Computed values

1. rock salt titanium(III) nitride, -0.75% uniaxial strain parallel to [110]: MEAM (force field) volume per atom 9 Å3/atom; vs experimental value: unstrained TiN (Fm-3m): volume = 9.49 Å³/atom (diffraction)
2. Mg2Zn3O5 (Imm2): rigid-ion Morse (force field) (remark: without LO-TO splitting) highest optical phonon frequency at Γ 660 cm^-1
3. K2SnWF12 (Cmmm): GGA-PBE volume per atom 19 Å3/atom
4. AlInN2 (#156), (0001) in-plane biaxial strain of +1.5%: r²SCAN+D3(BJ) volume per atom 13 Å3/atom
5. CrCuMgO4 (#62): PBE+U cell parameter a 9.609 Å, cell length b 6.344 Å, c-axis lattice parameter 5.081 Å
6. BaHfInGe2 (Cmmm): PET-OMAD-S (machine-learned potential) volume per atom 24 Å3/atom
7. Al2AsSb (#115): TPSS (remark: without LO-TO splitting) highest optical phonon frequency at Γ 354 cm^-1
8. CoFe3Tl4O8 (#3): PBE+U total magnetic moment per atom 0.1 Bohr magnetons per atom
9. Mo2S3Se, sheet, ε_biax = -0.5% in plane: GFN1-xTB (tight binding) E_strain 0.508 meV atom⁻¹, average in-plane stress (tensile positive) -0.528 N/m
10. Cs3Bi7Se12 (Cm): HSE06@PBE theoretical VBM–CBM gap 1.0 eV
11. Al3Zr3C5 (#194): GGA-PBEsol enthalpy of formation -0.6 eV atom⁻¹
12. CoFe3B4 (#6): BLYP (remark: doubtful: it includes the strain energy of another functional's geometry) enthalpy of formation -0.2 eV atom⁻¹
13. Nb2Cu2O7 (#5): GGA-PBE density 3.462 g/cm^3, mean NN distance 1.856 Å, cell parameter a 9.478 Å, cell length b 8.461 Å, c-axis lattice parameter 5.985 Å, interaxial angle β in the conventional cell 121.9 deg
14. Sn3Nb5 (#140): LDA (VWN) theoretical VBM–CBM gap 0.0 eV
15. Ge4Se3S (#221): GGA-PBE volume per atom 22 Å3/atom
16. Ta2LiCsO6 (#25): SevenNet-0+D3(BJ) (machine-learned potential) (remark: doubtful: it relaxed to a cell whose proportions differ from the given one's by over 8%) G_H 23.15 GPa, Hill-averaged Young's modulus 55.92 GPa, Hill-averaged Poisson ratio 0.208, v_L (polycrystal) 3.219 km/s, polycrystalline shear wave velocity 1.955 km/s, elastic Debye temperature θ_D 253.2 K